Calculated properties

Calculations on CaMo2O4 [Fd-3m] with r²SCAN+U yield a formation energy of -2.35 eV per atom.
Calculations on NiTi2Te4 [P-3m1] with r²SCAN+rVV10 yield a formation energy of -0.65 eV per atom.
Calculations on Ca3RuO6 [R-3] with r2SCAN yield a formation energy of -2.41 eV per atom.
Calculations on PdRuO2 [C2/m] (non-spin-polarized) with r2SCAN yield a formation energy of -0.71 eV per atom.
Calculations on TaVC [P3m1] with r2SCAN yield a formation energy of -0.58 eV per atom.
With r2SCAN, we obtain for LuGaO [P4/nmm] a formation energy of -2.25 eV per atom.
With r2SCAN, we obtain for Ru3Si [P21/m] a formation energy of -0.30 eV per atom.
Calculations on K16LiV8Mn7H48 [R3m] with r²SCAN+rVV10 yield a formation energy of -0.27 eV per atom.
With r2SCAN, we obtain for La3MoAs5 [P63/m] a formation energy of -1.22 eV per atom.
With r2SCAN, we obtain for InZr2SiN5 [P21/m] a formation energy of -1.21 eV per atom.
With r²SCAN+rVV10, we obtain for AgBiHg4S3 [P-43m] a formation energy of 0.11 eV per atom.
In experiments on Fe3Al (Fm-3m), the formation enthalpy is -78 kJ/mol (assessed experimental data). With r2SCAN, we obtain for Fe3Al (triiron aluminide) [Pm-3m] a formation energy of -0.11 eV per atom.